trigonal ordered Sn0.75Si0.25 in P3m1, -1.5% axial strain in the [0001] direction by PBEsol → density of states N(E) averaged over approximately E_F ± 0.2 eV 0.092 states/eV per atom, strain-induced change in total energy 2.143 meV/atom, uniaxial normal stress (compression negative) -1.507 GPa
Cd2ZnF6 in Immm, at 12 GPa by HSE06@PBE → theoretical energy band gap 5.43 eV
Ti2MoPtSi4 in Pm, +3% biaxial strain in the (001) plane by PET-OMAD-S (machine-learned potential) → V/N 14.7 Å3/atom
trigonal Au4CoAgSn6 in P3m1 by PBEsol → theoretical energy band gap 0.00 eV
Pb2Hf2N3F3 in Pmmm, at 12 GPa by r2SCAN+rVV10 → V/N 13.6 Å3/atom
tetragonal TlGaSeTe in P4mm, pressure: 4 GPa by PBEsol → lattice parameter along the a axis 3.420 angstrom, volumetric mass density 8.728 g/cm^3, nearest-neighbor distance averaged over all atoms 2.971 angstrom, volumetric change -9.756 %
cubic Te (tellurium) in Pm-3m, initial space group R-3m by LDA → V/N 31.4 Å3/atom [observed: Te (P3121): volume 33.94 Å³/atom (diffraction)]
monoclinic ordered Hf0.25Ti0.75O2 in P2, -2% axial strain in the [001] direction by PBEsol → V/N 10.6 Å3/atom
Sr2MnWO6 in Fm-3m, on the lattice of Sr2CuWO6 by r2SCAN → density of states N(E) averaged over approximately E_F ± 0.2 eV 0.136 states/eV per atom, spin polarisation near the Fermi level 24.25 %, largest atomic spin magnetic moment 4.383 μ_B [observed: unstrained Sr2MnWO6 (P21/c): ordered moment 4.54 μB (for Mn, 2.4 K, neutron powder diffraction)]
Li2GeMoO6 in R-3 by rSCAN → theoretical energy band gap 2.61 eV
cubic MnAu in Pm-3m by PBEsol (remark: not the ground state) → V/N 15.9 Å3/atom
monoclinic Ga3Al3As2Sb4 in Cm, biaxial ε_∥ = -1.6%, (100) plane by MS2 → directionally averaged hole effective mass (harmonic mean) 0.197 m₀